BAlAs2 (P3m1, #156), Ge_Al defect, sublattice concentration 1/9 by PBEsol → lattice constant a 3.655 Å, lattice constant c 6.256 Å, mean distance from the doped site to its 4 nearest neighbours 2.404 Å, change in volume per atom -0.089 %
YSc4N5 (I4/m, #87), (001)-oriented surface, d_slab = 4.6 Å by PBE → calculated smallest direct gap 0.583 eV
MnPtGa (P6_3/mmc, #194), neutral V_Ga defect, 36-atom cell, μi = μi(pure element) by PBEsol → formation energy 1.90 eV
W4As4IBr3 (Pm, #6) by r²SCAN+D3(BJ) → mean distance from I to its 3 nearest neighbours 2.818 Å, mean distance from Br to its 3 nearest neighbours 2.606 Å
ZrAsBr (P3m1, #156), isolated sheet, 2L by PBEsol (remark: doubtful) → ionization potential 6.05 eV
MoSTe (Cm, #8), isolated sheet, 2L by PBE0@PBE → electron affinity 3.41 eV
MgCl2 (Pmma, #51), isolated sheet, 2L by r²SCAN+D3(BJ) → mean distance to the nearest neighbour 2.440 Å, height between the outermost atoms 9.637 Å, mean spacing of the layers 6.090 Å
HgZnSeTe (R3m, #160) by Stillinger-Weber (force field) → elastic constant C44 20.18 GPa, Poisson's ratio (Hill average) 0.329, longitudinal speed of sound in a polycrystal 3.414 km/s, transverse speed of sound in a polycrystal 1.725 km/s, elastic Debye temperature 189.2 K
Pb4Hf2Sb2O13 (Imm2, #44) by PBEsol0 → calculated band gap 3.11 eV
InAlPSb (R3m, #160), neutral V_Sb defect, 28-atom supercell by PBE → mean outward shift of the defect site's first shell of neighbours -0.160 Å, largest shift of a host atom 1.215 Å
SrPbHfZrO6 (R3m, #160) by PBEsol → formation energy -2.99 eV/atom
InGaSe2 (R3m, #160) by PET-MAD-S 1.6+D3(BJ) (machine-learned potential) → lowest optical phonon at the zone centre (negative if imaginary) 45.70 cm⁻¹
Cd4TeS3 (P-43m) by PBEsol → bulk modulus 55 GPa
ThCr2Si2-type BaCo2As2 (I4/mmm), (101) surface, 11.4 Å film by PBE → surface energy 0.82 J/m2
Ni3Al4 (C2/m, #12) by PBEsol → shortest distance between two atoms 2.377 Å
NaBiS2 (R-3m, #166), (11-20)-oriented surface, d_slab = 4.1 Å by HSE06@PBE → calculated smallest direct gap 3.307 eV [expt.: NaBiS2 (alloy, Fm-3m): band gap = 1.4 eV (nanostructure, optical absorption)]